At the a calculation of effective masses (r2SCAN on HSE06+D3's structure, without spin-orbit coupling) level, orthorhombic Cu₂ZnGeSe₂S₂ in Pmn2₁ shows an electron DOS mass of 0.16 m₀, a hole DOS mass of 0.88 m₀, a direction-averaged hole mass of 0.68 m₀, a minimum interband spacing to the next-higher band over near-edge electron states of 0.36 eV, a m*_e along the lightest axis of 0.14 m₀ and an electron effective mass in the heaviest direction of 0.20 m₀.
At the r2SCAN level, monoclinic LaAu₁₁Zn in C2/m shows a ΔH_f of -0.29 eV per atom.
Measurements on Zn2Te3O8 (C2/c) find a volume of 14.82 Å³/atom (diffraction). According to r2SCAN, zincospiroffite (Zn₂Te₃O₈) has a V/N of 14.8 Å³/atom.
According to r2SCAN, interstitial N in Gd2Si2O7 in P21/c (remark: with one O atom pushed out of its site, with the framework broken) has a binding energy E_b of one inserted N atom of -4.08 eV.
According to the study of doping limits (r2SCAN+rVV10, against HSE06's band edges), defect chalcopyrite zinc aluminum telluride has an n-type doping limit below the conduction band minimum of 0.58 eV, a p-type doping limit above the VBM of 0.49 eV and a larger of the doping-limit offsets E_C − E_lim(n) and E_lim(p) − E_V of 0.58 eV.
According to r2SCAN+U, the neutral O vacancy in dolomite-type MnSn(BO₃)₂ has a change in net magnetic moment per vacancy of 0.00 μ_B.
At the r2SCAN+rVV10 level, tetragonal La₈Sn₅Bi in I4̄ shows a magnetic moment of 0.00 μB per atom.
At the r2SCAN level, Hf2Rh3In2 in Pn-3m shows a rigidity modulus of 26 GPa and a Young's modulus E of 74 GPa.
According to r2SCAN, trigonal Nb₅S₈ in P312 has a ΔH_f of -1.31 eV per atom.
According to r2SCAN+U, MnTaO4 in P2/c has a V/N of 10.9 Å³/atom.
According to r2SCAN, Cd2As2O7 in C2/c has a rigidity modulus of 33 GPa and a Young's modulus E of 90 GPa.
At the a search for surface states (r2SCAN+rVV10) level, PrLuSe3 in Cmcm (remark: may differ on a face or cut of like energy; 4f levels left out) shows a computed band gap narrowing due to unoccupied surface states of 0.00 eV, a computed energy by which filled surface states extend into the bandgap of 0.00 eV and a computed part of the energy gap E_g taken up by surface states of 0.00 eV.
At the RPBE level, the rhombohedral Li₃Cu₇P₄ (022̄1) surface in R3m (slab: large) shows a H adsorption energy (RPBE) of 0.062 eV.
According to HSE06, Li7TaO6 in R3 has a computed VBM–CBM gap of 6.12 eV.
At the r2SCAN level, TiIrZn2 in Pmmn shows a mass density of 10.81 g/cm3, a decomposition energy (negative if stable) of 5 meV/atom, a cohesive energy of 4.22 eV per atom and a total DOS at the Fermi energy of 0.40 per eV per atom.
At the r2SCANh level, triclinic Be₁₆Si₁₆As₁₆P₁₅N in P1 shows a computed band gap with SOC of 1.71 eV, a mass density of 3.40 g/cm3 and a decomposition energy (negative if stable) of 37 meV/atom.